r²SCAN+U gives Sn₂VF₆ (P3̄m1) a volume of 15.6 Å3/atom. DFT (r2SCAN) gives MgZrPt₂ (Fm3̄m) a volume of 17.3 Å3/atom. DFT (r2SCAN) gives rubidium tetraperoxoniobate (I4̄2m) a volume of 16.7 Å3/atom. r²SCAN+rVV10 gives Rb2TlCaCl5 (P4/mmm) a volume of 34.0 Å3/atom. DFT (r2SCAN) gives Na3Sr2OsO6 (C2/m) a volume of 14.1 Å3/atom. DFT (r2SCAN) predicts that HoPdAs (Pnma) has a volume of 18.9 Å3/atom. DFT (r2SCAN) gives ZnSn₂ (Fm3̄m) a volume of 24.9 Å3/atom. r²SCAN+rVV10 predicts that C₂₁H₂₅NO₆ (P1) has a volume of 9.0 Å3/atom. r²SCAN+U gives Cs₃UCl₇ (Cm) a volume of 38.5 Å3/atom. DFT (r2SCAN) gives HfTaW (Imma) a volume of 18.9 Å3/atom. DFT (r2SCAN) gives LaGdO2Cl2 (P4mm) a volume of 18.6 Å3/atom. DFT (r2SCAN) gives BaAg₂GaSn (Imm2) a volume of 25.1 Å3/atom. DFT (r2SCAN) gives CsSrNbO4 (P21/m) a volume of 22.4 Å3/atom. DFT (r2SCAN) predicts that RhF3 (Cmc21) has a volume of 13.3 Å3/atom. Experimentally, RhF3 (R-3c) has a volume of 11.64 Å³/atom (diffraction). DFT (r2SCAN) predicts that U6Ni (I4/mcm) has a volume of 19.2 Å3/atom. When U6Ni (I4/mcm) is measured, the volume is 20.01 Å³/atom (diffraction). r²SCAN+rVV10 gives C₁₈H₁₅FN₂O₂ (P1̄) a volume of 9.4 Å3/atom.